| Formula | Symmetry | Case | experimental value | Functional | Remark | Result |
|---|---|---|---|---|---|---|
| A15 Ta3Sb | - | - | - | DFT-PBE | - | density of states within about 0.2 eV of the Fermi level 0.344 states/eV per atom |
| Li2CN2 | I4/mmm | at 9 GPa | - | DFT-PBEsol | - | hole mass (harmonic mean over directions) 0.980 m_e; elastic constant C11 84.85 GPa; elastic constant C12 71.68 GPa; elastic constant C13 83.49 GPa; elastic constant C33 223.9 GPa |
| CsCl-type AuMg | - | - | - | DFT-PBEsol | - | density of states within about 0.4 eV of the Fermi level 0.276 states/eV per atom; highest zone-centre vibration of the computed cell 259.7 cm⁻¹ |
| Sn3Au | Pm-3m | - | - | DFT-PBEsol | - | volume 23.7 Å³/atom |
| vacancy-ordered double perovskite TiCs2Cl6 | - | +0.8% biaxial strain in the (001) plane | unstrained TiCs2Cl6 (Fm-3m): volume = 29.64 Å³/atom (diffraction) | DFT-PBEsol | - | volume 29.5 Å³/atom |
| B2 CuSc | - | - | - | PET-OMAD-S (machine-learned potential) | - | bulk modulus 90 GPa |
| TaHfC2 | P-6m2 | - | Ta0.5Hf0.5C (alloy, rock salt, Fm-3m): density = 13.6 g/cm³ (X-ray diffraction) | DFT (r2SCAN) | - | density 11.55 g/cm³; mean distance to the nearest neighbour 2.171 Å; lattice constant a 3.760 Å; lattice constant c 4.503 Å; mean distance from the Ta site to its 4 nearest neighbours 2.191 Å |
| Sc2Ge | P63/mmc | - | - | DFT (r2SCAN) | - | volume 19.5 Å³/atom |
| A15 GaNb3 | - | - | - | DFT-PBE | - | density of states within about 0.2 eV of the Fermi level 1.535 states/eV per atom |
| Sn2CaSb2 | P-3m1 | - | - | PET-OMat-S (machine-learned potential) | doubtful: the cell is unstable against strain in DFT | elastic constant C11 56.79 GPa; elastic constant C12 62.04 GPa; elastic constant C13 6.02 GPa; elastic constant C33 85.89 GPa; elastic constant C44 13.63 GPa |
| CuAu-I ordered GaInAs2 | P-4m2 | - | - | DFT (r2SCAN) | - | volume 25.6 Å³/atom |
| α-Zr | - | - | - | DFT-PBE | without LO-TO splitting | highest zone-center phonon frequency 153 cm-1 |
| CuGaS2 | P3m1 | - | - | BLYP | - | lowest optical phonon at the zone centre (negative if imaginary) -78.81 cm⁻¹ |
| β-brass (ZnCu) | - | - | - | DFT-PBEsol | - | density of states within about 0.2 eV of the Fermi level 0.245 states/eV per atom; mean Fermi velocity 13.48 10⁵ m/s; Drude plasma energy (mean over directions) 9.743 eV; resistivity times mean free path, ρλ (mean over directions) 7.021 10⁻¹⁶ Ω m² |
| AlGa2BN4 | P-42m | - | - | DFT-PBEsol | - | hole mass (harmonic mean over directions) 0.608 m_e; shear modulus (Hill average) 140.0 GPa; Young's modulus (Hill average) 348.3 GPa; elastic constant C11 356.5 GPa; elastic constant C12 161.0 GPa |
| InTaS2 | P-6m2 | - | - | r²SCAN+SOC | - | formation energy -1.02 eV/atom |
| Cu | Fm-3m | - | C44 = 75.4 GPa (cubic, single crystal, 298 K), Poisson's ratio = 0.36 (commercially pure), longitudinal speed of sound = 4560 m/s, transverse speed of sound = 2320 m/s, or 2.32 km/s (A1 (fcc)), Debye temperature = 343 K (compiled low-temperature limit) | rev-vdW-DF2 | - | elastic constant C44 75.81 GPa; Poisson's ratio (Hill average) 0.342; longitudinal speed of sound in a polycrystal 4.832 km/s; transverse speed of sound in a polycrystal 2.367 km/s; elastic Debye temperature 345.4 K |
| alpha-GeTe | R3m | -1% biaxial strain in the (0001) plane | unstrained GeTe (Fm-3m): volume = 26.81 Å³/atom (diffraction) | DFT (r2SCAN) | - | volume 27.6 Å³/atom |
| ZrHfCN | P4/mmm | - | - | DFT-PBEsol | - | resistivity times mean free path, ρλ (mean over directions) 11.26 10⁻¹⁶ Ω m²; resistivity times mean free path, ρλ (in the basal plane) 11.72 10⁻¹⁶ Ω m²; resistivity times mean free path, ρλ (along c) 10.45 10⁻¹⁶ Ω m²; Poisson's ratio (Hill average) 0.203; longitudinal speed of sound in a polycrystal 7.138 km/s; transverse speed of sound in a polycrystal 4.358 km/s |
| GaBAsSb | R3m | +1.6% biaxial strain in the (0001) plane | - | DFT-PBEsol | - | shear modulus (Hill average) 56.08 GPa; Young's modulus (Hill average) 134.2 GPa; elastic constant C11 151.9 GPa; elastic constant C12 32.55 GPa; elastic constant C13 29.00 GPa |
| Al2InSbAs2 | I-4m2 | - | - | DFT-PBEsol | - | formation energy -0.22 eV/atom |
| IrLaSi3 | I4mm | - | - | DFT-PBEsol | - | density of states within about 0.2 eV of the Fermi level 0.323 states/eV per atom; shear modulus (Hill average) 71.35 GPa; Young's modulus (Hill average) 181.9 GPa; elastic constant C11 228.7 GPa; elastic constant C12 73.96 GPa; elastic constant C13 92.77 GPa |
| ZnMgSe2 | P3m1 | - | - | PET-MAD-S 1.6+D3(BJ) (machine-learned potential) | - | lowest optical phonon at the zone centre (negative if imaginary) 54.70 cm⁻¹ |
| alpha-Sn | Fd-3m | +1% uniaxial strain along [111] | Sn (diamond cubic (alpha-Sn), Fd-3m): highest zone-centre phonon = 198 cm⁻¹ (film, 300 K, Raman spectroscopy) | GFN1-xTB (tight binding) | without LO-TO splitting | highest zone-center phonon frequency 214 cm-1 |
| CuIrW2 | Pmm2 | - | - | RPBE | doubtful: it includes the strain energy of another functional's geometry | formation energy 0.05 eV/atom |
| Cd2ZnSeTe2 | I-4m2 | - | - | DFT-PBEsol | - | elastic constant C13 40.72 GPa; elastic constant C33 62.67 GPa; elastic constant C44 23.48 GPa; Poisson's ratio (Hill average) 0.339; longitudinal speed of sound in a polycrystal 3.507 km/s; transverse speed of sound in a polycrystal 1.730 km/s |
| TaHf2C2N | P-3m1 | - | - | DFT (r2SCAN) | - | bulk modulus 283 GPa |
| rock-salt HfC | - | - | formation enthalpy = -219 kJ/mol (NaCl type) | DFT-PBE | - | formation energy -1.01 eV/atom |
| CsCl-type CuPd | - | - | - | DFT-PBE | - | mean Fermi velocity 3.729 10⁵ m/s; shear modulus (Hill average) 45.70 GPa; Young's modulus (Hill average) 124.8 GPa; elastic constant C11 175.5 GPa; elastic constant C12 143.2 GPa; elastic constant C44 88.62 GPa |
| antifluorite Rb2Se | Fm-3m | -1.2% biaxial strain in the (001) plane | - | PET-MAD-S 1.6 (machine-learned potential) | - | energy relative to the unstrained cell 1.242 meV/atom; mean in-plane stress, positive in tension -0.371 GPa |
| bcc Li | - | -0.8% biaxial strain in the (001) plane | - | WC | - | resistivity times mean free path, ρλ (in the basal plane) 9.427 10⁻¹⁶ Ω m²; resistivity times mean free path, ρλ (along c) 9.445 10⁻¹⁶ Ω m² |
| O3-ScNaO2 | - | at 8 GPa | ScNaO2 (R-3m) at ambient pressure: volume = 11.77 Å³/atom (diffraction) | DFT (LDA) | - | volume 10.4 Å³/atom |